How well do first-principles methods describe Na5NbO5 (C2/c)?

Volume: calculated: r2SCAN 13.88 Å³/atom | lab: 13.87 Å³/atom (diffraction)